First-principles data

Q: What does r2SCAN+SOC give for Hf2Mo2SSe5Te2 [Pm]?
A: The calculated bandgap energy is 0.00 eV.

Task: estimate the r2SCAN+rVV10+SOC result for Ga3N2As [P3m1] (+1% biaxial strain in the (10-10) plane).
Answer: calculated bandgap energy 0.00 eV

Q: What does DD-r2SCANH give for F6 Li2 Sn1 [P-31m, no. 162]?
A: The calculated bandgap energy is 11.62 eV.

Task: estimate the LDA result for Al1 Ru7 [Fmm2, no. 42].
Answer: calculated bandgap energy 0.00 eV

Q: What does DD-r2SCANH give for Al4 Mg1 O8 Zn1 [R3m, no. 160]?
A: The calculated bandgap energy is 7.73 eV.

Q: What does r2SCAN give for Cu3 Mg1 Pd2 [P4/mmm, no. 123]?
A: The calculated bandgap energy is 0.00 eV.

Task: estimate the LDA result for ordered InAs0.8Sb0.2 [I-4m2, no. 119] (uniaxial [001] strain of +0.8%).
Answer: calculated bandgap energy 0.00 eV

Q: What does PBEsol give for Al1 Ca1 Ga2 Zn1 [I-4m2, no. 119]?
A: The calculated bandgap energy is 0.00 eV.

Task: estimate the HISS result for Sc1 Te1 Zr1 [P4/nmm, no. 129].
Answer: calculated bandgap energy 0.00 eV

Q: What does HSE06 give for ordered Sn0.5Si0.5O2 [I-4, no. 82] (external pressure of 10 GPa)?
A: The calculated bandgap energy is 4.69 eV.

In the lab, Cd0.5Zn0.5Se (alloy, F-43m) shows a band gap of 2.1 eV (experimental value quoted from Adachi's 2009 compilation).
Q: What does HSE06 give for ordered Cd0.5Zn0.5Se [I-42d, no. 122]?
A: The calculated bandgap energy is 1.83 eV.

Q: What does r2SCAN+rVV10 give for SnPt4S3Se7 [P3m1]?
A: The calculated bandgap energy is 0.29 eV.

Q: What does HSE06 give for Ir1 Ni2 Zn3 Zr3 [P-62m, no. 189]?
A: The calculated bandgap energy is 0.00 eV.

Task: estimate the sX-LDA result for O2 Sc2 Se1 [P-3m1, no. 164].
Answer: calculated bandgap energy 1.85 eV

Task: estimate the HSE06 result for B1 N2 Sc1 [P2/m, no. 10].
Answer: calculated bandgap energy 0.00 eV

Task: estimate the WC result for MgHgS2 [R3m] (at 2 GPa).
Answer: calculated bandgap energy 0.80 eV

Task: estimate the RS-DDH result for AgBC4N4 [P-43m] (+2.25% uniaxial strain along [111]).
Answer: calculated bandgap energy 8.11 eV

Q: What does mBEEF give for Ag1 Sc1 Te2 [P-4m2, no. 115]?
A: The calculated bandgap energy is 1.60 eV.

Task: estimate the HSEsol+SOC result for Pb1 S1 Se1 Sn1 [P2/m, no. 10] ((010)-plane biaxial strain: -0.8%).
Answer: calculated bandgap energy 0.31 eV

Task: estimate the SCAN0 result for Cu2 In1 O16 Sc1 W4 [C2, no. 5].
Answer: calculated bandgap energy 3.02 eV

In experiments on BP (F-43m), the band gap is 2.1 eV.
Q: What does HSE06 give for c-BP?
A: The calculated bandgap energy is 2.00 eV.

Q: What does HISS+SOC give for In1 Sb1 Sn1 [F-43m, no. 216]?
A: The calculated bandgap energy is 0.00 eV.

Q: What does HISS+SOC give for Cd2 Mg2 Te5 Zn1 [R3m, no. 160]?
A: The calculated bandgap energy is 1.96 eV.

Q: What does PBEsol+DMFT give for As2 Co1 Pd2 Rh1 [P-4m2, no. 115]?
A: The calculated bandgap energy is 0.00 eV.

Q: What does LDA give for Al2 Au1 Zn3 [R-3m, no. 166] (lattice fixed to that of Mg2AuZn3)?
A: The calculated bandgap energy is 0.00 eV.

Task: estimate the r2SCAN0 result for Al2 As2 In3 P3 [R3m, no. 160].
Answer: calculated bandgap energy 2.36 eV

Task: estimate the r2SCAN result for Be3Cd2Zn2Se7 [R3m].
Answer: calculated bandgap energy 1.72 eV

When CuSbS2 (Pnma) is measured, the band gap is 1.5 eV (direct, p-type).
Task: estimate the TM result for chalcostibite CuSbS2 ((001) biaxial strain, ε∥ = -1.5%, ε⊥ = 0).
Answer: calculated bandgap energy 0.90 eV

When unstrained Ga1 In1 O4 Zn1 (R-3m) is measured, the band gap is 3.5 eV (single crystal).
Task: estimate the vdW-DF3-opt2 result for Ga1 In1 O4 Zn1 [R3m, no. 160] ((0001)-plane biaxial strain: -3%).
Answer: calculated bandgap energy 1.12 eV

Q: What does HSE06 give for Ba2 Er2 O5 [C2/m, no. 12]?
A: The calculated bandgap energy is 4.46 eV.

Q: What does LDA give for Al1 As1 In1 Sb1 [R3m, no. 160]?
A: The calculated bandgap energy is 0.00 eV.

Task: estimate the PBEsol+D3 result for Cs2MgH4 [I4/mmm].
Answer: calculated bandgap energy 2.92 eV